{"formula": "Ta5GeB2", "sg": "I4/mcm, #140", "xc": "r2SCAN", "remark": "without LO-TO splitting", "highest-frequency Γ mode without LO–TO splitting [cm^-1]": 595}
{"formula": "Cu3Sn", "sg": "P63/mmc", "xc": "r2SCAN", "remark": "without LO-TO splitting", "highest-frequency Γ mode without LO–TO splitting [cm^-1]": 221}
{"formula": "SiO2", "sg": "C2/m, #12", "xc": "r2SCAN", "remark": "has imaginary modes; without LO-TO splitting", "highest-frequency Γ mode without LO–TO splitting [cm^-1]": 1260, "experiment": "SiO2 (rutile (stishovite), P42/mnm): highest zone-centre phonon = 967 cm⁻¹ (Raman scattering)"}
{"formula": "Tl2Hg2PdCl8", "sg": "C2/m", "xc": "r²SCAN+rVV10", "remark": "without LO-TO splitting", "highest-frequency Γ mode without LO–TO splitting [cm^-1]": 345}